{"compound": "LaPdCu4", "space_group": "R3m, rhombohedral", "system": "pressure: 12 GPa", "method": "PBEsol", "unit-cell parameter a [Å]": 4.854, "c-axis lattice parameter [Å]": 12.59, "ρ [g/cm³]": 9.687, "average nearest-neighbor distance [Å]": 2.557, "shortest La nearest-neighbour distance [Å]": 2.847, "longest La–neighbour distance in the first coordination sphere [Å]": 3.061}
{"compound": "Ni3Cu3Sn2", "space_group": "Pmm2, orthorhombic", "system": "uniaxially strained by +0.5% along [001]", "method": "PBEsol", "unit-cell parameter a [Å]": 4.267, "unit-cell edge length b [Å]": 5.331, "c-axis lattice parameter [Å]": 4.591, "ρ [g/cm³]": 9.607, "average nearest-neighbor distance [Å]": 2.569, "shortest Ni nearest-neighbour distance [Å]": 2.535}
{"compound": "monoclinic NiP2", "system": "-1.6% (100) biaxial strain", "method": "PBEsol", "unit-cell parameter a [Å]": 6.416, "unit-cell edge length b [Å]": 5.477, "c-axis lattice parameter [Å]": 5.489, "ρ [g/cm³]": 4.769, "average nearest-neighbor distance [Å]": 2.148, "shortest P nearest-neighbour distance [Å]": 2.148, "experimental value": "NiP2 (C2/c): a = 6.374, b = 5.616, c = 5.629 Å (single crystal, 100 K, single-crystal X-ray diffraction, on the paper's own axes); unstrained NiP2 (C2/c): density = 4.576 g/cm³ (x-ray)"}
{"compound": "InAlAsSb", "space_group": "P3m1", "system": "-2% uniaxial strain along [11-20]", "method": "LDA", "unit-cell parameter a [Å]": 4.265, "c-axis lattice parameter [Å]": 7.105, "ρ [g/cm³]": 5.092, "average nearest-neighbor distance [Å]": 2.580, "shortest As nearest-neighbour distance [Å]": 2.530, "longest As–neighbour distance in the first coordination sphere [Å]": 2.614}
{"compound": "GeBiSbS4", "space_group": "I-4m2, tetragonal", "system": "pressure: 8 GPa", "method": "PBEsol", "unit-cell parameter a [Å]": 5.318, "c-axis lattice parameter [Å]": 10.33, "ρ [g/cm³]": 6.041, "average nearest-neighbor distance [Å]": 2.602, "shortest Bi nearest-neighbour distance [Å]": 2.659, "longest Bi–neighbour distance in the first coordination sphere [Å]": 2.756}
{"compound": "HfTa2", "space_group": "Fd-3m, cubic", "method": "PBEsol", "unit-cell parameter a [Å]": 7.746, "ρ [g/cm³]": 15.45, "average nearest-neighbor distance [Å]": 2.896}
{"compound": "HfTiSn2O8", "space_group": "P3m1, trigonal", "system": "uniaxially strained by +1% along [0001]", "method": "PBE", "unit-cell parameter a [Å]": 6.205, "c-axis lattice parameter [Å]": 10.30, "ρ [g/cm³]": 2.860, "average nearest-neighbor distance [Å]": 1.884, "shortest Hf nearest-neighbour distance [Å]": 1.924, "longest Hf–neighbour distance in the first coordination sphere [Å]": 1.950}
{"compound": "ordered WSe1.5Te0.5", "space_group": "P3m1, trigonal", "system": "pressure: 4 GPa", "method": "rev-vdW-DF2", "unit-cell parameter a [Å]": 3.314, "c-axis lattice parameter [Å]": 12.78, "ρ [g/cm³]": 9.999, "average nearest-neighbor distance [Å]": 2.566}
{"compound": "ordered Hf0.75Zr0.25O2", "space_group": "P-4m2, tetragonal", "method": "PBE", "unit-cell parameter a [Å]": 3.597, "c-axis lattice parameter [Å]": 10.48, "ρ [g/cm³]": 9.239, "average nearest-neighbor distance [Å]": 2.068, "shortest Zr nearest-neighbour distance [Å]": 2.075, "longest Zr–neighbour distance in the first coordination sphere [Å]": 2.075}
{"compound": "Rb4HCl3", "space_group": "P4/mmm, tetragonal", "method": "PBEsol", "unit-cell parameter a [Å]": 4.568, "c-axis lattice parameter [Å]": 12.82, "ρ [g/cm³]": 2.788, "average nearest-neighbor distance [Å]": 3.153, "shortest H nearest-neighbour distance [Å]": 3.083, "longest H–neighbour distance in the first coordination sphere [Å]": 3.230}
{"compound": "LaGaO3", "space_group": "P6_3/mmc, hexagonal", "system": "pressure: 3 GPa", "method": "PBEsol", "unit-cell parameter a [Å]": 3.754, "c-axis lattice parameter [Å]": 11.22, "ρ [g/cm³]": 6.225, "average nearest-neighbor distance [Å]": 2.004, "mean distance between the lanthanum site and the 6 closest atoms [Å]": 2.379, "experimental value": "LaGaO3 (perovskite, Pnma) at ambient pressure: density = 7.208 g/cm³ (from unit-cell volume)"}
{"compound": "In4Ga3As7", "space_group": "R3m, rhombohedral", "system": "-1% (0001) biaxial strain", "method": "PBEsol", "unit-cell parameter a [Å]": 4.135, "c-axis lattice parameter [Å]": 72.24, "ρ [g/cm³]": 5.556, "average nearest-neighbor distance [Å]": 2.515, "shortest As nearest-neighbour distance [Å]": 2.446, "longest As–neighbour distance in the first coordination sphere [Å]": 2.632}